Band gap: theory against experiment

2H-SnS2
- calculated, PBEsol: 1.13 eV
- calculated, PBE: 1.20 eV
- calculated, r2SCAN: 1.54 eV
- calculated, GW (G0W0@LDA): 2.11 eV
- calculated, PBE0: 2.82 eV
- measured: 2.1 eV (n-type)
- measured: 2.31 eV
- measured: 2.2 eV (CdI2 type, berndtite)

marcasite-type RuSb2 (Pnnm)
- calculated, HSE06: 0.49 eV
- calculated, PBEsol: 0.00 eV
- calculated, PBE0: 1.12 eV
- calculated, r2SCAN: 0.15 eV
- calculated, LDA: 0.00 eV
- measured: 0.29 eV (marcasite, single crystal, electrical resistivity)
- measured: 0.29 eV (orthorhombic marcasite-type, single crystal, electrical resistivity)
- measured: 0.3 eV (powder, 300 K, thermal activation of conductivity)
- measured: 0.33 eV (electrical transport)

Mg2In (P-62m)
- calculated, HSE06: 0.00 eV
- calculated, TPSS: 0.00 eV
- calculated, PBEsol: 0.00 eV
- calculated, r2SCAN: 0.00 eV
- calculated, optB88-vdW: 0.00 eV
- measured: 0 eV (a metal, no gap)

maricite-type NaMnPO4
- calculated, r2SCAN: 3.14 eV
- calculated, r2SCAN+U: 3.94 eV
- calculated, HSE06: 4.96 eV
- measured: 5.18 eV (powder, UV-vis absorption)

CuPt-ordered InGaP2 (R3m)
- calculated, LDA: 0.54 eV
- calculated, r2SCAN: 1.08 eV
- calculated, HSE06: 1.49 eV
- calculated, GW (G0W0@r2SCAN): 1.59 eV
- calculated, PBEsol: 0.66 eV
- measured: 1.85 eV (CuPt-ordered, 298 K, ordered alloy, smallest gap observed)
- measured: 1.8 eV (spontaneously ordered sample, approximate value)

LiBO2 (P21/c)
- calculated, r2SCAN: 6.25 eV
- calculated, BEEF-vdW: 5.49 eV
- calculated, PBE: 5.24 eV
- calculated, TPSS: 6.07 eV
- calculated, LDA: 5.55 eV
- measured: 7.56 eV (optical gap, vacuum-UV transmission cutoff)

NbPS (Immm)
- calculated, LDA (VWN): 0.00 eV
- calculated, HSE06: 0.00 eV
- calculated, PBE: 0.00 eV
- calculated, r2SCAN: 0.00 eV
- calculated, LDA: 0.00 eV
- measured: 0 eV (a metal, no gap)

Y3Ir (Pnma)
- calculated, LDA: 0.00 eV
- calculated, PBEsol: 0.00 eV
- calculated, HSE06: 0.00 eV
- calculated, TM: 0.00 eV
- calculated, r2SCAN: 0.00 eV
- measured: 0 eV (metallic, no gap)